{"formula": "HfWC", "sg": "P3m1", "case": "(11-20) surface, 4.6 Å film", "xc": "DFT (r2SCAN)", "surface energy γ [J/m²]": 3.1}
{"formula": "La₂ScFeO₆", "sg": "P-6m2", "case": "(11-20) slab, 7.6 Å thick", "xc": "r2SCAN+rVV10", "remark": "not the ground state", "conduction band minimum below the vacuum level [eV]": 2.8}
{"formula": "HfCl4", "sg": "P2/c", "xc": "HSE06@PBE", "calculated band gap [eV]": 5.5}
{"formula": "fcc Th", "case": "(110) slab, 8.8 Å thick", "xc": "DFT (PBEsol)", "D(E) averaged from about 0.2 eV below to about 0.2 eV above E_F [states/eV per atom]": 1.538}
{"formula": "HfTa₂C₃", "case": "(001)-oriented film, t_film ≈ 10 Å, surface ∥ parent {110}_cubic, outermost Ta → W", "xc": "WC", "D(E) averaged from about 0.2 eV below to about 0.2 eV above E_F [states/eV per atom]": 0.342}
{"formula": "FeSiAs", "sg": "F-43m", "case": "neutral As-on-Si antisite, 24-atom cell", "xc": "AM05", "D(E) averaged from about 0.4 eV below to about 0.4 eV above E_F [states/eV per atom]": 0.605}
{"formula": "cinnabar-type HgTe", "case": "(10-10) slab, 6.8 Å thick", "experimental value": "HgTe (F-43m): ionisation energy 5.5 eV (photoelectric threshold)", "xc": "DFT (PBE)", "E_vac − E_VBM [eV]": 4.8}
{"formula": "Ge2CO2", "sg": "I-4m2", "case": "sheet, 5 layers", "xc": "r2SCAN+D3(BJ)", "energy of cleavage [J/m²]": 0.5}
{"formula": "chalcopyrite CuGaSe₂", "sg": "I-42d", "case": "(110) slab, 5.9 Å thick", "experimental value": "CuGaSe2 (I-42d): electron affinity 4 eV", "xc": "DFT (PBEsol)", "conduction band minimum below the vacuum level [eV]": 4.8}
{"formula": "hexagonal BaCoO₃", "experimental value": "ordered moment 0.53 μB (hexagonal, chains of face-sharing CoO6 octahedra, for Co, neutron powder diffraction)", "xc": "DFT (PBE)", "D(E) averaged from about 0.4 eV below to about 0.4 eV above E_F [states/eV per atom]": 0.436, "spin polarisation of the electronic states near the Fermi level [%]": -76.80, "largest on-site spin moment [μB]": 0.771}
{"formula": "ScSbSeTe2", "case": "Hg substituting for Sb in a sheet, 1 in 7", "xc": "r2SCAN+rVV10", "remark": "doubtful: it includes the strain energy of another functional's geometry", "energy of substitution [eV]": 0.2}
{"formula": "δ-Al₃Ni₂", "case": "(10-10) slab, 10.5 Å thick", "xc": "DFT (PBE)", "D(E) averaged from about 0.2 eV below to about 0.2 eV above E_F [states/eV per atom]": 0.431}
{"formula": "GaAl₄", "sg": "P-1", "case": "neutral Ga vacancy (V_Ga), 35-atom host supercell, Al-rich regime", "xc": "SevenNet-l3i5 (machine-learned potential)", "formation energy [eV]": 0.3}
{"formula": "Sr₃SeTe₂", "sg": "P-6m2", "case": "neutral Sr vacancy (V_Sr) (next to 3 Se and 3 Te), periodic cell with 24 atoms", "xc": "DFT (r2SCAN)", "average outward movement of the atoms coordinating the defect site [Å]": 0.117, "largest displacement magnitude among host-lattice atoms [Å]": 0.518}
{"formula": "Hg₂AlIn₃Te₈", "sg": "C2", "xc": "DFT (PBEsol)", "cell volume per atom [A^3/atom]": 34}
{"formula": "MoSTe", "sg": "P3m1", "case": "Te-site I (I_Te) (site 4 of 4), doped with 25% iodine", "xc": "PBE+D3(BJ)", "D(E) averaged from about 0.4 eV below to about 0.4 eV above E_F [states/eV per atom]": 0.243}
{"formula": "K₂RhF₆", "sg": "P-3m1", "case": "(10-10) slab, 14.8 Å thick", "xc": "DFT (PBEsol)", "surface energy γ [J/m²]": 0.2}
{"formula": "Zr2Rh", "sg": "I4/mcm", "case": "Au substituting for Rh, 1 in 8", "xc": "MACE-MPA-0 (machine-learned potential)", "energy of substitution [eV]": 0.6}
{"formula": "HfGeZrTiO₈", "sg": "P2", "xc": "r2SCAN+D3(BJ)", "remark": "doubtful", "CBM effective mass [m_e]": 1.13}
{"formula": "YBa₂Cu₃O₇", "sg": "Pmmm", "case": "O-site N (N_O) (site 2 of 4), doped with 14.3% nitrogen", "xc": "DFT (PBEsol)", "D(E) averaged from about 0.4 eV below to about 0.4 eV above E_F [states/eV per atom]": 0.557}
{"formula": "hexagonal GaS", "case": "isolated sheet, 4 monolayers", "xc": "DFT-LDA", "conduction band minimum below the vacuum level [eV]": 4.0}
{"formula": "AgGaO2", "sg": "P3m1", "case": "(11-20) surface, 9.3 Å film", "xc": "DFT-LDA", "remark": "doubtful: the cells may differ in a second way, such as a distortion that only some of them made, so their differences needn't come from the stated change", "conduction band minimum below the vacuum level [eV]": 5.5}
{"formula": "Nb₆AsP₅", "sg": "Imm2", "case": "(010) slab, 15.0 Å thick", "xc": "DFT (PBE)", "remark": "doubtful: it includes the strain energy of another functional's geometry", "surface energy γ [J/m²]": 2.7}
{"formula": "MoGeSi", "sg": "I4mm", "xc": "PET-OMat-S (machine-learned potential)", "lowest q = 0 optical phonon frequency ν_opt (minus sign if imaginary) [1/cm]": 186.6}
{"formula": "cubic Cu₃N", "experimental value": "a = 3.807 Å (ReO3 type)", "xc": "DFT (PBEsol)", "lattice parameter along the a axis [Å]": 3.765}
{"formula": "4H-Ag", "sg": "P6₃/mmc", "case": "(0001) slab, 11.7 Å thick", "experimental value": "Ag (Fm-3m): mean surface energy 1.1 J/m² (at the melting point)", "xc": "PET-MAD-S 1.6 (machine-learned potential)", "surface energy γ [J/m²]": 0.9}
{"formula": "CdZnCl₄", "sg": "C2/m", "xc": "PBE+D3(BJ)", "average interlayer spacing [Å]": 5.833}
{"formula": "SrInSn", "sg": "P6₃/mmc", "case": "In-site Hg (Hg_In), doped with 25% mercury", "xc": "DFT (r2SCAN)", "lattice parameter along the a axis [Å]": 4.805, "lattice constant c [Å]": 18.88, "avg. dopant–NN distance (7 neighbors) [Å]": 3.161, "change in average atomic volume [%]": -0.645}
{"formula": "HfZrTi₂Ge₄Si₄", "sg": "C2", "xc": "revPBE", "remark": "doubtful: it includes the strain energy of another functional's geometry", "E_mix (ref. HfTiGe₂Si₂ and ZrTiGe₂Si₂, both C2) [meV/atom]": -0.060}
{"formula": "MnP-type NiGe", "case": "(100) slab, 8.0 Å thick", "xc": "WC", "remark": "doubtful: it includes the strain energy of another functional's geometry", "surface energy γ [J/m²]": 2.1}
{"formula": "Mg3MnTe4", "sg": "P-4m2", "case": "neutral Mg interstitial, 32-atom cell", "xc": "DFT-LDA", "remark": "doubtful", "cell spin magnetic moment [μB]": 0.210, "largest on-site spin moment [μB]": 4.250}
{"formula": "NbW₂S₆", "sg": "Cm", "case": "isolated sheet, 1L", "xc": "PBE+D3(BJ)", "heat of formation [eV atom⁻¹]": -0.9}